Task: estimate the GGA-PBE result for a sheet of Bi2STe2 (remark: doubtful).
Answer: electron affinity 5.0 eV

Task: estimate the GGA-PBE result for ordered Zn₀.₅Hg₀.₅Se₀.₅Te₀.₅ (space group P3m1).
Answer: enthalpy of formation -0.4 eV/atom

Task: estimate the vdW-DF2 result for VRuSi (space group F4̄3m) (on the lattice of VNiSi).
Answer: density of states N(E) averaged over approximately EF ± 0.2 eV 1.309 states/eV per atom and avg. Fermi velocity vF 2.621 10⁵ m/s

Task: estimate the WC result for wurtzite AlP (-3.6% biaxial strain in the (11-20) plane).
Answer: wavenumber of the lowest-lying optical phonon at the Brillouin zone centre (negative if imaginary) 86.09 cm-1

Q: What does GGA-PBE give for LaLuGa2O6 (space group P4/mmm) (remark: doubtful)?
A: The orientationally averaged effective hole mass (harmonic average) is 1.661 m_e.

Task: estimate the rigid-ion Morse (force field) result for Ba2TiSnO6 (space group P4/mmm) (+1% biaxial strain in the (001) plane).
Answer: strain-induced change in total energy 2.059 meV atom⁻¹ and mean in-plane stress σ∥ (positive = tensile) 2.418 GPa

Q: What does r2SCAN meta-GGA give for NiAgSn₈ (space group C222)?
A: The density of states N(E) averaged over approximately EF ± 0.2 eV is 0.386 states/eV per atom.

Experiment gives unstrained MgSiN2 (wurtzite-derived orthorhombic, Pna21) a highest zone-centre phonon of 1026 cm⁻¹ (powder, Raman).
Q: What does SevenNet-0 (machine-learned potential) give for MgSiN₂ (space group R3m) (+1.5% biaxial strain in the (0001) plane) (remark: without LO-TO splitting)?
A: The ω_max(Γ) is 1054 cm-1.

Q: What does GGA-PBEsol give for RuAg (space group P4/mmm)?
A: The density of states N(E) averaged over approximately EF ± 0.2 eV is 1.354 states/eV per atom, the avg. Fermi velocity vF is 3.769 10⁵ m/s and the spin polarization around the Fermi energy is 3.66 %.

Measurements on NaHF2 (R-3m) find a formation enthalpy of -920.5 kJ/mol (298.15 K, evaluated thermochemical table).
Task: estimate the GGA-PBEsol result for NaHF2 (space group R-3m).
Answer: enthalpy of formation -2.3 eV/atom

Task: estimate the MACE-MPA-0 (machine-learned potential) result for ZnPtAs₂ (space group R3m).
Answer: elastic stiffness constant C11 74.49 GPa, elastic stiffness constant C12 64.78 GPa, elastic stiffness constant C13 48.31 GPa, elastic stiffness constant C33 78.97 GPa and elastic stiffness constant C44 -4.26 GPa

Task: estimate the GFN1-xTB (tight binding) result for PbSi7C8 (space group P3m1) (at 5 GPa) (remark: without LO-TO splitting).
Answer: ω_max(Γ) 909 cm-1

Q: What does optB88-vdW give for NbW (space group Cmmm) (at 12 GPa)?
A: The V/N is 16 Å3/atom.

In the lab, CdO (rocksalt, Fm-3m) at ambient pressure shows a highest zone-centre phonon of 262 cm⁻¹ (infrared measurements).
Task: estimate the TPSS result for CdO (space group Fm-3m) (at 6 GPa) (remark: without LO-TO splitting).
Answer: ω_max(Γ) 296 cm-1

Task: estimate the r2SCAN+D3(BJ) result for SI (space group Aea2).
Answer: effective mass of electrons 0.84 m_e

Task: estimate the modified Tersoff (force field) result for hexagonal diamond Si (space group P6₃/mmc) (-1% uniaxial strain along [1-100]).
Answer: wavenumber of the lowest-lying optical phonon at the Brillouin zone centre (negative if imaginary) 196.1 cm-1